r²SCAN predicts that SnP7 (P-3) has a magnetization M of 0.00 μ_B/atom.
HSE gives YHfTaO6 (Cc) a calculated direct gap Eg^dir of 5.80 eV.
the Bethe-Salpeter equation (on r2SCAN's bands) gives Sillén-type BaBiO2Br a S1 exciton binding energy (BSE) of 0.779 eV, an energy of the first bright exciton relative to the lowest singlet exciton of 445 meV, a total oscillator strength of the first bright excitonic transition of 1.21 per nm³, an oscillator strength of the first bright exciton along its strongest polarization direction of 3.6 per nm³ and an exciton singlet–triplet splitting of 207.2 meV.
HSE predicts that Cs2CdF4 (No. 139) has a calculated band gap of 6.12 eV.
r²SCAN predicts that Y2AlSi2 (No. 71) has a calculated density of 4.26 g cm⁻³, an E_hull (compound itself excluded from the hull) of -6 meV per atom, a cohesive energy of 5.01 eV atom⁻¹ and a N(EF) of 0.46 per eV per atom.
r2SCAN+rVV10 gives O3-NaRhO2 a volume per atom of 10.6 Å³ per atom. In the lab, it shows a volume of 10.75 Å³/atom (diffraction).
PBE with spin-orbit coupling in second variation predicts that KBiFe2O5 (No. 123) has a μ_orb(PBE) of the highest-moment atom of 0.024 Bohr magnetons.
r2SCAN+U gives NiV2F12 (No. 148) a ΔHf of -2.70 eV atom⁻¹.
r²SCAN gives Co2VSb (No. 225) a magnetization M of 1.00 μ_B/atom.
HSE predicts that Li4TiS4 (I-42m) has a calculated band gap of 3.45 eV.
r2SCAN+rVV10 predicts that dibarium silicide (Ba2Si) (No. 62) has an incompressibility of 25 GPa.
GGA-PBEsol gives YCoSn (No. 62) a volume per atom of 19.5 Å³ per atom.